Simulation summary

Within HISS, hexagonal LiO in P63/mmc (+1% biaxial strain in the (11-20) plane) is found to have a computed smallest direct gap of 5.556 eV. When unstrained LiO (P63/mmc) is measured, the optical gap is 3.0 eV (powder, 295 K, UV/Vis diffuse reflectance). YGa$_{3}$N$_{4}$ in Pmm2 was studied in DD-r2SCANH, where its computed smallest direct gap equals 3.215 eV. SnGe$_{5}$Si$_{2}$ in Cmm2 was studied in HSE, where its computed smallest direct gap equals 0.568 eV. Within TASK, Cs$_{2}$OsZnC$_{6}$N$_{6}$ in Fm-3m is found to have a computed smallest direct gap of 5.414 eV. Within GGA-PBEsol, double perovskite Ba$_{2}$ScSbO$_{6}$ (keeping the Ba$_{2}$GaSbO$_{6}$ lattice) is found to have a computed smallest direct gap of 4.089 eV. In experiments on unstrained Ba2ScSbO6 (Fm-3m), the band gap is 4.2 eV (powder, diffuse reflectance). Within N12-SX, Ge$_{4}$SF$_{6}$ in R3 (at 3 GPa) is found to have a computed smallest direct gap of 4.096 eV. Within M11-L, Cd$_{2}$AlBiO$_{6}$ in R3 is found to have a computed smallest direct gap of 0.848 eV. Within HSE, InGa2P2Sb in Imm2 (-0.75% uniaxial strain along [010]) is found to have a computed smallest direct gap of 0.847 eV, an energy relative to the unstrained cell of 0.470 meV/atom and a uniaxial stress, positive in tension of -0.816 GPa. Within PBEsol+D3(BJ)+SOC, Au$_{4}$BrCl$_{3}$ in Amm2 is found to have a computed smallest direct gap of 0.706 eV. Within HSE, SrO2 in Cmcm is found to have a computed smallest direct gap of 4.781 eV. Cs$_{2}$LiGaF$_{6}$ in Fm-3m was studied in DD-r2SCANH, where its computed smallest direct gap equals 11.64 eV. Ge$_{2}$SeTe in R3m (+2% isotropic strain within the (0001) plane) was studied in LDA+SOC, where its computed smallest direct gap equals 0.877 eV. Within r2SCAN+D3(BJ)-ATM, indium sesquioxide (In$_{2}$O$_{3}$) in R-3 is found to have a computed smallest direct gap of 1.873 eV. Experiment gives In2O3 (bixbyite, Ia-3) a band gap of 2.9 eV. Cs$_{2}$MgH$_{4}$ in I4/mmm was studied in LMBJ, where its computed smallest direct gap equals 5.114 eV. Al$_{4}$As$_{2}$PSb in I-4 was studied in HISS+SOC, where its computed smallest direct gap equals 1.900 eV and its hole mass (harmonic mean over directions) equals 0.289 m_e. Within HSE, Cu$_{2}$HgGeSSe$_{3}$ in Cm is found to have a computed smallest direct gap of 0.671 eV and a hole mass (harmonic mean over directions) of 0.231 m_e. Within GGA-PBEsol, K4H2ClBr in P2/m is found to have a computed smallest direct gap of 3.596 eV. PbBrI in R-3m (-2% isotropic strain within the (0001) plane) was studied in HSE12s, where its computed smallest direct gap equals 2.821 eV. Within HSE, Ca$_{2}$MgAsSb in Cmc2$_{1}$ (at 6 GPa) is found to have a computed smallest direct gap of 1.512 eV. Within HSE, tetragonal strontium tungstate ([110] axis strained uniaxially by -1.5%) is found to have a computed smallest direct gap of 6.052 eV. barium orthogermanate (Ba$_{2}$GeO$_{4}$) in I4/mmm (+2% strain along [001], no Poisson relaxation) was studied in TASK, where its computed smallest direct gap equals 4.342 eV. Sr$_{2}$OTe in P4/nmm (keeping the Ba$_{2}$OTe lattice) was studied in evGW@r2SCAN, where its computed smallest direct gap equals 3.780 eV. Within HSE, Sr$_{2}$ZnPbS$_{4}$ in P2/m is found to have a computed smallest direct gap of 2.962 eV. LaCuO$_{2}$ in P6$_{3}$/mmc (-0.5% isotropic strain within the (0001) plane) was studied in HSE, where its computed smallest direct gap equals 4.009 eV. SrPbLaTaO$_{6}$ in Cm was studied in mBJ, where its computed smallest direct gap equals 4.439 eV. Within HSE, Pb3SnSe4 in R-3m (-1% biaxial strain in the (0001) plane) is found to have a computed smallest direct gap of 0.426 eV, an energy relative to the unstrained cell of 1.405 meV/atom and a mean in-plane stress, positive in tension of -0.790 GPa. ScTaO4 in C2/c was studied in M08-SO, where its computed smallest direct gap equals 8.816 eV. NaS in R3m (on the lattice of NaSe) was studied in M06-2X, where its computed smallest direct gap equals 4.295 eV. zinc germanium arsenide (ZnGeAs$_{2}$) in I-42d (keeping the ZnGeP$_{2}$ lattice) was studied in HSE, where its computed smallest direct gap equals 1.555 eV. When unstrained ZnGeAs2 (I-42d) is measured, the band gap is 1.15 eV. Within GW (G0W0@HSE06), LT-TiPtGe (at 6 GPa) is found to have a computed smallest direct gap of 2.458 eV. K$_{2}$Li$_{2}$HfTe$_{4}$ in C222 was studied in HSE, where its computed smallest direct gap equals 2.442 eV. Within LDA+U, LiZrNO in Pmmn (keeping the LiTiNO lattice) (remark: doubtful: a control may not isolate what it is meant to, or may not be quite as described) is found to have a computed smallest direct gap of 0.653 eV.